Computed values

crystal	symmetry	case	theory	remark	result	lab value
BeZnS₂	No. 156	neutral Be_Zn, under -3% of biaxial strain in the (0001) plane, 36-atom cell	HSE06	-	computed widest gap near the Fermi level 4.213 eV; computed gap between filled and empty levels 4.213 eV	-
GeSi2N4	Imma	S substituting for N (next to 1 Ge and 3 Si), 1 in 16	PBEsol	-	computed widest gap near the Fermi level 1.021 eV; computed gap between filled and empty levels 0.000 eV	-
BiSbTe₃	No. 12	-	HSE06	-	computed widest gap near the Fermi level 0.328 eV; computed gap between filled and empty levels 0.328 eV	-
Al2PAs	R3m	neutral As-on-Al antisite (next to 1 As and 3 P), 28-atom cell	HSE06@PBE	doubtful	computed widest gap near the Fermi level 0.922 eV	-
RbLuSe₂	No. 166	-	PBE	-	computed widest gap near the Fermi level 2.036 eV; computed gap between filled and empty levels 2.036 eV	-
Ga₂BiSe₄	No. 126	Al_Ga (site 1 of 2), 1 in 8	rSCAN	-	computed widest gap near the Fermi level 2.358 eV; computed gap between filled and empty levels 2.358 eV	-
CdZn2S3	P3m1	-	PBE0@PBE	-	computed widest gap near the Fermi level 3.256 eV; computed gap between filled and empty levels 3.256 eV	-
LaYAl₂O₆	No. 155	Sr_Y, 1 in 4	PBE	-	computed widest gap near the Fermi level 4.488 eV; computed gap between filled and empty levels 0.000 eV	-
In3AlO6	R3	-	PBE	-	computed widest gap near the Fermi level 1.565 eV; computed gap between filled and empty levels 1.565 eV	-
K₂WO₄	No. 12	neutral V_O (site 1 of 3), 28-atom cell	HSEsol	-	computed widest gap near the Fermi level 3.778 eV; computed gap between filled and empty levels 3.778 eV	-
Ga₂AlN₃	No. 119	neutral Oᵢ, 30-atom cell	HSE06@PBE	-	computed widest gap near the Fermi level 3.529 eV; computed gap between filled and empty levels 3.529 eV	Ga2AlN3 (alloy, P63mc): band gap = 4.09 eV (film, photoluminescence peak)
ordered Cd₀.₂Zn₀.₈Se	No. 8	P_Se (site 5 of 5), 1 in 15	HSE06	-	computed widest gap near the Fermi level 1.595 eV; computed gap between filled and empty levels 0.000 eV	Cd0.2Zn0.8Se (alloy, zincblende, F-43m): band gap = 2.37 eV (film, 300 K, spectroscopic ellipsometry)
α-cristobalite SiO₂	-	neutral Liᵢ, 24-atom cell	PBE	-	computed widest gap near the Fermi level 5.165 eV; computed gap between filled and empty levels 0.000 eV	undoped SiO2 (phase not stated): band gap = 9.0 eV (indirect)
NiBi2SnO6	R3	-	PBEsol	-	computed widest gap near the Fermi level 0.823 eV; computed gap between filled and empty levels 0.823 eV	-
B1 LiCl	-	Mg_Li, 1 in 27	PBE0	-	computed widest gap near the Fermi level 5.702 eV; computed gap between filled and empty levels 1.838 eV; net spin moment of the cell 1 μB; largest spin moment on one atom 0.204 μB	undoped LiCl (NaCl structure, Fm-3m): band gap = 9.5 eV (approximate value)
2H-WSe₂	No. 194	under +4.5% of biaxial strain in the (0001) plane	HSEsol	-	computed widest gap near the Fermi level 1.127 eV; computed gap between filled and empty levels 1.127 eV	unstrained WSe2 (P63/mmc): band gap = 1.2 eV (indirect)
Si	I41/amd	In substituting for Si, under +1% of biaxial strain in the (001) plane, 1 in 54	PBE	-	computed widest gap near the Fermi level 0.234 eV; computed gap between filled and empty levels 0.000 eV	undoped Si (phase not stated): band gap = 1.12 eV (near room temperature)
Ba₃SrMo₄O₁₆	No. 1	neutral V_O (site 16 of 16), 24-atom cell	AM05	-	computed widest gap near the Fermi level 2.709 eV; computed gap between filled and empty levels 1.230 eV	-
WMoSeTe3	P3m1	neutral W-on-Mo antisite, 24-atom cell	rev-vdW-DF2	-	computed widest gap near the Fermi level 0.608 eV; computed gap between filled and empty levels 0.608 eV	-
Sn₂GeSiO₈	No. 35	neutral V_O (site 4 of 4), 24-atom cell	PBEsol	-	computed widest gap near the Fermi level 1.542 eV; computed gap between filled and empty levels 1.542 eV	-
GaS	-	neutral V_S in a sheet, 36-atom cell	HSE06@PBE	-	computed widest gap near the Fermi level 1.638 eV; computed gap between filled and empty levels 1.638 eV	-
InAl₂P₃	No. 119	-	PBEsol	-	computed widest gap near the Fermi level 1.452 eV; computed gap between filled and empty levels 1.452 eV	-
CsCNS	No. 62	-	LDA	-	computed widest gap near the Fermi level 4.098 eV; computed gap between filled and empty levels 4.098 eV	-
MgHgZn₂S₄	No. 156	-	WC	-	computed widest gap near the Fermi level 0.934 eV; computed gap between filled and empty levels 0.934 eV	-